Simulation summary

Compound & Space group & Case & experiment & Method & Remark & Result \\
\hline
rock-salt calcium selenide & - & - & highest zone-centre phonon = 168 cm⁻¹ (single crystal, infrared reflection) & MS2 & without LO-TO splitting & maximum zone-center phonon frequency (no LO-TO splitting) 174 cm⁻¹ \\
Hf$_3$NbO$_8$ & No. 115 & - & - & PBEsol & - & average volume per atom 10.7 Å³ per atom \\
Cd$_2$ZnTe$_3$ & No. 44 & - & - & SevenNet-0+D3(BJ) (machine-learned potential) & - & enthalpy of formation -0.37 eV/atom \\
molybdenum(IV) sulfide & - & isolated sheet, uniaxially strained by +2% along a shortest lattice vector, transverse dimensions unchanged & - & REBO (force field) & - & lowest zone-centre optic mode frequency (negative when imaginary) 281.3 cm⁻¹ \\
Sn$_4$S$_3$Se & No. 65 & +1.5% (001) biaxial strain & - & LDA & - & average volume per atom 24.2 Å³ per atom \\
2H-SiC & P63mc & -1.2% uniaxial strain along [1-100] & unstrained SiC (P63mc): volume = 10.34 Å³/atom (diffraction) & EDIP (force field) & - & average volume per atom 10.3 Å³ per atom \\
HfZr$_2$N$_3$ & No. 194 & - & - & WC & - & density of electronic states g(E) within roughly 0.4 eV on either side of the Fermi level 0.261 states/eV per atom \\
SrIn$_2$As$_2$ & No. 194 & -1.2% uniaxial deformation along [11$\bar{2}$0] & - & r2SCAN & doubtful: the gap is so narrow that the bands may be crossed or inverted & calculated energy band gap 0.10 eV \\
HfZrN2 & Pmma & -3.6% biaxial strain in the (010) plane & - & r2SCAN & - & average volume per atom 11.2 Å³ per atom \\
Ba$_2$TiRuO$_6$ & No. 38 & - & - & PBE & - & density of electronic states g(E) within roughly 0.2 eV on either side of the Fermi level 0.380 states/eV per atom; spin polarization around the Fermi energy 17.73 % \\
In$_2$SeS & No. 11 & - & - & PBE+D3(BJ) & - & enthalpy of formation -0.53 eV/atom \\
Hf$_2$SnO$_6$ & No. 164 & - & - & HSE06@PBE & - & calculated energy band gap 4.11 eV \\